Experimentally, KInS2 (C2/c) has a volume of 27.91 Å³/atom (diffraction).
Q: What does optB88-vdW give for TlSe-type KInS2 (I4/mcm)?
A: The average volume per atom is 25.8 Å³ per atom.

Q: What does OFR2 give for Cs₂OsO₂F₄ (#12) (-2.4% uniaxial strain along [001])?
A: The average volume per atom is 17.9 Å³ per atom.

Q: What does PBEsol give for NaGaSSe (#24)?
A: The average volume per atom is 24.2 Å³ per atom.

Task: estimate the PET-MAD-S 1.6 (machine-learned potential) result for FeSi-type RuSi (#198) (+1% uniaxial strain along [110]).
Answer: average volume per atom 13.2 Å³ per atom

In experiments on unstrained TiN (Fm-3m), the volume is 9.51 Å³/atom (diffraction).
Task: estimate the HSE06 result for TiN (-1% biaxial strain in the (111) plane).
Answer: average volume per atom 9.2 Å³ per atom

Q: What does PBEsol give for chalcopyrite MgSiAs₂ (#122) (at 0.5 GPa)?
A: The average volume per atom is 23.2 Å³ per atom.

Q: What does HSE06 give for ZrPtGe2 (P4/nmm)?
A: The average volume per atom is 17.2 Å³ per atom.

Q: What does r2SCAN+D3(BJ) give for CCl₄ (#121)?
A: The average volume per atom is 25.2 Å³ per atom.

Q: What does PBEsol give for LiSrP (#129)?
A: The average volume per atom is 21.3 Å³ per atom.

Q: What does PBEsol give for HfWSi (#129)?
A: The average volume per atom is 16.6 Å³ per atom.

Q: What does LDA give for Hf₂CuH₂ (#139)?
A: The average volume per atom is 11.4 Å³ per atom.

Q: What does SevenNet-0 (machine-learned potential) give for NiAu₂Zn₃ (#123) (remark: doubtful: it relaxed to a cell whose proportions differ from the given one's by over 8%)?
A: The average volume per atom is 14.8 Å³ per atom.

As measured, unstrained NaO3 (Imm2) has a volume of 13.33 Å³/atom (diffraction).
Q: What does PBEsol give for NaO₃ (#4) (+0.5% uniaxial strain along [001])?
A: The average volume per atom is 13.4 Å³ per atom.

Task: estimate the r2SCAN+rVV10 result for Hf₃NbCN₂ (#107).
Answer: average volume per atom 13.1 Å³ per atom

Q: What does rVV10 give for F (C2/m) (at 1.5 GPa)?
A: The average volume per atom is 12.4 Å³ per atom.

Q: What does r2SCAN+rVV10 give for BaMn₂Bi₂ (#139) (at 1.5 GPa)?
A: The average volume per atom is 28.3 Å³ per atom.

Q: What does PBEsol give for Rb3Sc3Te4Se2 (C2/m)?
A: The average volume per atom is 30.8 Å³ per atom.

Task: estimate the SCAN+rVV10 result for WO₂Cl₂ (#63).
Answer: average volume per atom 20.4 Å³ per atom

Q: What does r²SCAN give for ordered Ge₀.₂₅Si₀.₇₅ (#122) (-3% uniaxial strain along [100])?
A: The average volume per atom is 20.4 Å³ per atom.

Task: estimate the PBEsol result for Ge₃SeTe₂ (#156) (+1.2% biaxial strain in the (0001) plane).
Answer: average volume per atom 25.0 Å³ per atom

Measurements on PbO2 (P42/mnm) at ambient pressure find a volume of 13.87 Å³/atom (diffraction).
Q: What does N12 give for PbO₂ (#12) (at 12 GPa)?
A: The average volume per atom is 11.7 Å³ per atom.

Q: What does r²SCAN give for MgZn2O3 (I4/mmm) (at 4.5 GPa)?
A: The average volume per atom is 9.4 Å³ per atom.

Task: estimate the HSE06 result for HfSeH₂ (#31) (+2% uniaxial strain along [100]).
Answer: average volume per atom 11.9 Å³ per atom

Q: What does r²SCAN give for Ti4MoWAl6 (C2/m) (-0.8% uniaxial strain along [010])?
A: The average volume per atom is 15.6 Å³ per atom.